Computed values

Task: estimate the revPBE+D3(BJ) result for thortveitite-type In2Ge2O7 in C2/m, No. 12 (external pressure of 2.5 GPa).
Answer: average volume per atom 13.1 Å³ per atom
In experiments on In2Ge2O7 (C2/m) at ambient pressure, the volume is 12.54 Å³/atom (diffraction).

Task: estimate the DFT-LDA result for TiTa2Si6 in C222.
Answer: average volume per atom 13.9 Å³ per atom

Q: What does DFT (PBEsol) give for Au4CoAgSn6 in P3m1?
A: The average volume per atom is 21.3 Å³ per atom.

Task: estimate the DFT-LDA result for C in Fd-3m, No. 227 (ε_biax = -1.5% in the (001) plane).
Answer: average volume per atom 5.4 Å³ per atom
When unstrained C (Fd-3m) is measured, the volume is 5.67 Å³/atom (293 K, diffraction).

Task: estimate the DFT (PBE) result for LiLa2RuO6 in P2_1/c, No. 14 (under uniaxial strain of -1.5% in the [010] direction) (remark: not the ground state).
Answer: average volume per atom 12.6 Å³ per atom
Experiment gives unstrained LiLa2RuO6 (P21/c) a volume of 12.20 Å³/atom (diffraction).

Q: What does MACE-MPA-0 (machine-learned potential) give for Ge2Sn2SeTe3 in P4/mmm?
A: The average volume per atom is 28.7 Å³ per atom.

Task: estimate the DFT (PBEsol) result for CoNiCu2 in P4mm, No. 99.
Answer: average volume per atom 10.8 Å³ per atom

Q: What does MACE-MPA-0 (machine-learned potential) give for BaPbZr2O6 in I4mm, No. 107?
A: The average volume per atom is 15.3 Å³ per atom.

Q: What does DFT (r2SCAN) give for Al2ScN3 in P3m1, No. 156 (under uniaxial strain of +4.5% in the [1-100] direction)?
A: The average volume per atom is 11.9 Å³ per atom.

Q: What does PET-OMat-S (machine-learned potential) give for In2O3 in P-3m1?
A: The average volume per atom is 13.0 Å³ per atom.
In the lab, In2O3 (R-3c) shows a volume of 12.61 Å³/atom (diffraction).

Task: estimate the PET-MAD-S 1.6 (machine-learned potential) result for ordered NbAs0.25P0.75 in C2, No. 5.
Answer: average volume per atom 16.4 Å³ per atom

Q: What does DFT (r2SCAN) give for SrHfO3 in Pnma?
A: The average volume per atom is 13.6 Å³ per atom.

Q: What does EAM (force field) give for FeCo2Ni in P-6m2, No. 187?
A: The average volume per atom is 11.1 Å³ per atom.

Task: estimate the MACE-MPA-0 (machine-learned potential) result for ordered RuNiGe0.75Si1.25 in Pm, No. 6.
Answer: average volume per atom 13.6 Å³ per atom

Task: estimate the PBE+U result for LiMnVF6 in P321, No. 150.
Answer: average volume per atom 11.9 Å³ per atom
In the lab, LiMnVF6 (P321) shows a volume of 11.32 Å³/atom (293 K, diffraction).

Q: What does PET-OMat-S (machine-learned potential) give for V2MnSi in Fm-3m, No. 225?
A: The average volume per atom is 12.5 Å³ per atom.